Simulation summary

PBE+U run on iron orthosilicate olivine finished: lattice parameter a = 10.674 angstrom, lattice constant b = 6.162 angstrom, cell parameter along the c axis = 4.883 angstrom; vs expt.: a = 10.39, b = 6.055, c = 4.798 Å (296 K, diffraction, on the paper's own axes)
r²SCAN-L run on α-magnesium antimonide finished: lattice parameter a = 4.543 angstrom, cell parameter along the c axis = 7.213 angstrom; vs expt.: a = 4.54, c = 7.23 Å (trigonal)
r²SCAN+D3 run on CeIn3 [Pm-3m] finished: cell volume per atom = 25.4 A^3/atom; vs expt.: volume = 25.80 Å³/atom (diffraction)
MS2 run on perovskite potassium magnesium fluoride finished: lattice parameter a = 3.982 angstrom; vs expt.: a = 4.01 Å (perovskite, cubic perovskite cell)
r2SCAN run on NaOsO3 [Pnma] finished: enthalpy of formation = -1.46 eV atom⁻¹
revPBE run on 211 MAX phase vanadium aluminum carbide finished: longitudinal velocity of sound = 8.39 km s⁻¹, transverse sound velocity = 5.19 km s⁻¹, Debye temp. = 740 K; vs expt.: longitudinal speed of sound = 7.989 km/s (polycrystal, ultrasonic speeds of sound), transverse speed of sound = 4.913 km/s (polycrystal, ultrasonic speeds of sound), Debye temperature = 696 K (polycrystal, from elastic constants, ultrasonic speeds of sound)
LDA run on Ti2GeC MAX phase finished: enthalpy of formation = -0.92 eV atom⁻¹
PBE0 run on zincite (zinc oxide) (remark: of the electrons alone, at long wavelengths) finished: refr. index = 1.93, n_max − n_min = 0.0151; vs expt.: refractive index = 2 (zincite), size of the birefringence = 0.016 (zincite, at 589 nm, uniaxial positive)
B3LYP run on thortveitite-type manganese pyrophosphate (remark: of the electrons alone, at long wavelengths) finished: refr. index = 1.70, n_max − n_min = 0.0246; vs expt.: refractive index = 1.695 (at 589 nm)
PBE0 run on CsYHgSe3 [Cmcm], on the r2SCAN+rVV10 structure finished: calculated bandgap = 3.01 eV; vs expt.: band gap = 2.54 eV (orthorhombic, single crystal, (001) face, measured on (001) crystal face)
RPBE run on InGaO3 II finished: enthalpy of formation = -1.52 eV atom⁻¹
r2SCAN run on K3NaSn3Se8 [P4/nbm] finished: lattice parameter a = 8.239 angstrom, cell parameter along the c axis = 13.799 angstrom
MACE-MPA-0 (a learned potential that was trained on PBE), at its own relaxed structure and not DFT's run on mercurous fluoride [I4/mmm] finished: cell volume per atom = 21.3 A^3/atom; vs expt.: volume = 18.25 Å³/atom (diffraction)
r²SCAN0 run on GdRh2 [Fd-3m] finished: magnetic moment per atom = 2.27 μ_B/atom; vs expt.: saturation moment per atom = 2.27 μB (cubic Laves)
PBE0 run on monazite-type strontium selenate finished: lattice parameter a = 6.907 angstrom, lattice constant b = 7.385 angstrom, cell parameter along the c axis = 8.669 angstrom, lattice angle β = 126.74 degrees; vs expt.: b = 7.34 Å (single crystal, single-crystal X-ray diffraction, on the paper's own axes)
PBE run on Heusler-type trimanganese silicide finished: lattice parameter a = 5.644 angstrom; vs expt.: a = 5.722 Å (BiF3 type, superstructure cell)